At the Stillinger-Weber (force field) level, Hg4Se3Te (space group Pmm2) shows a bulk modulus B0 of 49 GPa.
According to MACE-MPA-0 (machine-learned potential), tetragonal MoSiAs (space group P4/nmm) has a bulk modulus B0 of 187 GPa.
According to GFN1-xTB (tight binding), monoclinic indium aluminum nitride In5Al2N7 (space group C2) has a bulk modulus B0 of 81 GPa.
At the PBE+D3(BJ) level, rhombohedral MoSeTe (space group R3m) shows a bulk modulus B0 of 54 GPa.
At the PET-MAD-S 1.6 (machine-learned potential) level, cubic AgCu2Sn intermetallic (space group Fm-3m) shows a bulk modulus B0 of 104 GPa.
At the GFN1-xTB (tight binding) level, rhombohedral Si7C3 (space group R3m) (remark: doubtful: it relaxed to a cell whose proportions differ from the given one's by over 8%) shows a bulk modulus B0 of 129 GPa.
According to r2SCAN+D4, zincblende cadmium sulphide (space group F-43m) has a bulk modulus B0 of 62 GPa. Measurements on CdS (wurtzite, P63mc) find a bulk modulus of 62 GPa (298 K).
According to PET-OMAD-S (machine-learned potential), orthorhombic SbNbAs2I2 (space group Imm2) has a bulk modulus B0 of 16 GPa.
According to r2SCAN+D3(BJ), hexagonal Ga2TeSe (space group P6_3mc) has a bulk modulus B0 of 29 GPa.
At the PET-OMat-S (machine-learned potential) level, tetragonal rhenium molybdenum oxide ReMoO6 (space group P4/mbm) shows a bulk modulus B0 of 161 GPa.
According to PBE, trigonal BaCd2CSe (space group P3m1) has a bulk modulus B0 of 49 GPa.
At the MACE-MPA-0 (machine-learned potential) level, monoclinic mercury zinc telluride HgZn3Te4 (space group Cm) shows a bulk modulus B0 of 43 GPa.
According to PBEsol, tetragonal lead tin hafnium oxide PbSnHf2O6 (space group P4/mmm) has a bulk modulus B0 of 177 GPa.
According to PET-MAD-S 1.6 (machine-learned potential), rhombohedral hafnium tantalum molybdenum carbide HfTa2MoC4 (space group R3m) has a bulk modulus B0 of 256 GPa.
At the MACE-MPA-0 (machine-learned potential) level, tetragonal CoPtCu intermetallic (space group I4mm) shows a bulk modulus B0 of 175 GPa.
According to PET-OMAD-S (machine-learned potential), rhombohedral potassium niobium oxide has a bulk modulus B0 of 123 GPa. As measured, KNbO3 (Amm2) has a bulk modulus of 142 GPa (high-pressure X-ray diffraction).
At the rVV10 level, monoclinic zirconium diselenide (space group P2_1/c) shows a bulk modulus B0 of 51 GPa.
According to PET-MAD-S 1.6 (machine-learned potential), rhombohedral In2Al3P4As (space group R3m) has a bulk modulus B0 of 71 GPa.
According to MACE-MPA-0 (machine-learned potential), cubic tin carbide Sn5C3 (space group P-43m) has a bulk modulus B0 of 103 GPa.
According to r²SCAN, Sc3GaN4 (space group Pmmm) has a bulk modulus B0 of 215 GPa.
At the PET-OMat-S (machine-learned potential) level, cubic NaBi2 intermetallic (space group Fd-3m) shows a bulk modulus B0 of 32 GPa.
According to GFN1-xTB (tight binding), rhombohedral Cu2ClBr (space group R-3m) has a bulk modulus B0 of 76 GPa.
According to PBE, orthorhombic CdHgSSe (space group Pmm2) has a bulk modulus B0 of 48 GPa.
According to PBE, tetragonal SnGeO4 (space group I4_1/a) has a bulk modulus B0 of 158 GPa.